Within r²SCAN, In$_{3}$As$_{2}$Sb (P3m1) is found to have a unit-cell parameter a of 4.430 Å and a cell parameter along the c axis of 10.86 Å.

The point defect Ga$_\text{Zn}$ (site 1 of 3) in Mg$_{2}$CdZn$_{3}$O$_{6}$ (P3m1) (16.7% Ga) was studied in GGA-PBEsol, where its unit-cell parameter a equals 3.028 Å, its cell parameter along the c axis equals 15.95 Å, its average distance from the impurity site to the 6 nearest atoms equals 2.060 Å and its change in cell volume per atom equals 4.566 %.

TiSiO$_{4}$ (F$\bar{4}$3m) was studied in GGA-PBEsol, where its unit-cell parameter a equals 7.902 Å.

Na3CaYSe4 (P-43m) was studied in r²SCAN, where its unit-cell parameter a equals 6.516 Å.

The point defect Ge$_\text{As}$ in V$_{6}$SiAs (Pm$\bar{3}$) (1 in 4) was studied in r²SCAN, where its unit-cell parameter a equals 4.701 Å, its average distance from the impurity site to the 12 nearest atoms equals 2.643 Å and its change in cell volume per atom equals 0.198 %.

In experiments on InS (Pnnm), a = 4.443, b = 10.642, c = 3.94 Å (diffraction, on the paper's own axes) and the density is 5.18 g/cm³. orthorhombic InS (Pnnm) was studied in GGA-PBEsol, where its unit-cell parameter a equals 4.364 Å, its lattice constant b equals 10.70 Å, its cell parameter along the c axis equals 3.955 Å, its density ρ equals 5.286 g/cm³, its mean nearest-neighbour distance equals 2.519 Å and its shortest interatomic contact equals 2.519 Å.

ScNbB4 (Pmmm) was studied in GGA-PBE, where its unit-cell parameter a equals 3.105 Å, its lattice constant b equals 3.400 Å and its cell parameter along the c axis equals 5.391 Å.

SnGe$_{4}$ (C2/m) was studied in r²SCAN, where its unit-cell parameter a equals 13.74 Å, its lattice constant b equals 4.141 Å and its cell parameter along the c axis equals 10.14 Å.